| Crystal | Symmetry | System | Functional | Remark | Result | expt. |
|---|---|---|---|---|---|---|
| Al2 Pu1 | Fd$\bar{3}$m, cubic | - | rev-vdW-DF2 | not the ground state | calculated band gap E$_g$ 0.0 eV | band gap = 0 eV (MgCu2 type, metallic, no gap) |
| LiPtPd2 | P4/mmm | - | r2SCAN | - | average DOS within approximately ±0.2 eV of the Fermi level 0.773 states/eV per atom; Fermi-surface average of v$_F$ 3.867 10⁵ m/s; arithmetic mean of the Voigt and Reuss shear moduli 58.04 GPa; modulus of elasticity (Hill average) 154.8 GPa; elastic stiffness constant C$_{11}$ 201.2 GPa; elastic stiffness constant C$_{12}$ 113.8 GPa | - |
| Cl2 I1 K1 Li2 | I$\bar{4}$2m, tetragonal | - | AM05 | - | calculated smallest valence-to-conduction band gap at the same k-point 4.574 eV | - |
| C12H12N2Te2 | P-1 | at 6 GPa | r²SCAN+D3(BJ) | - | directional harmonic mean hole mass ⟨1/m$_h$*⟩⁻¹ 0.775 m_e | - |
| zinc-blende AlN | - | at 9 GPa | r2SCAN | - | calculated smallest valence-to-conduction band gap at the same k-point 5.271 eV | AlN (F-43m): smallest direct gap = 5.93 eV (film, spectroscopic ellipsometry) |
| Co3Ag4Cu5 | P3m1 | - | EAM (force field) | without LO-TO splitting | ω$_{max}$(Γ) 290 1/cm | - |
| Ba2 Mn3 O5 | Immm, orthorhombic | - | r2SCAN | - | average DOS within approximately ±0.2 eV of the Fermi level 0.137 states/eV per atom; spin polarisation in the vicinity of the Fermi level 38.39 %; maximum local spin moment 4.381 μB | - |
| As1 Ca2 P1 Pb1 Sn1 | P4mm, tetragonal | - | PET-OMat-S (machine-learned potential) | - | volume per atom 28 Å³ per atom | - |
| BaSiO3 | P212121 | +1.2% biaxial strain in the (001) plane | SCAN0 | - | calculated smallest valence-to-conduction band gap at the same k-point 7.423 eV; optical transition energy (median) 14.28 eV | - |
| PtPdGe2 | Pmn21 | +0.75% biaxial strain in the (001) plane | HSE06 | - | volume per atom 16 Å³ per atom | - |
| Al6 Co1 Cu3 Ni2 | Pm, monoclinic | +3% (001) biaxial strain | r2SCAN | doubtful | volume per atom 13 Å³ per atom | - |
| CO$_2$ phase I | - | - | v2-sregTM | - | electron band mass 0.72 m_e | - |
| Ba2 O4 Tc1 | I4/mmm, tetragonal | - | r2SCAN | - | volume per atom 15 Å³ per atom | - |
| La5 Nb2 O12 | C2/m, monoclinic | +0.75% [100] uniaxial strain | optPBE-vdW | - | average DOS within approximately ±0.4 eV of the Fermi level 0.111 states/eV per atom | - |
| As5P3 | P1 | P1 order with 42% unlike pairs | rVV10 | - | volume per atom 23 Å³ per atom | - |
| Ni3Sn | P63/mmc | - | OFR2 | - | average DOS within approximately ±0.2 eV of the Fermi level 0.621 states/eV per atom | - |